Q: What does DFT (PBEsol) give for a Sb-on-Sn substitution in CFTS (Fmm2) (1 in 4)?
A: The calculated gap between filled and empty levels is 0.000 eV.

Task: estimate the PBE+D3(BJ) result for a 2D sheet of Ga6 S2 Se3 Te1 (Cm) (1 layer).
Answer: formation energy -0.50 eV/atom

Task: estimate the DFT (PBE) result for L12 trititanium aluminide.
Answer: volume 16.6 Å³/atom
In experiments on Ti3Al (P63/mmc), the volume is 16.72 Å³/atom (300 K, diffraction).

Q: What does DFT (PBE) give for a (111) slab of magnesium stannide (about 12 Å thick, with In for the outermost Mg)?
A: The density of states within about 0.2 eV of the Fermi level is 0.432 states/eV per atom.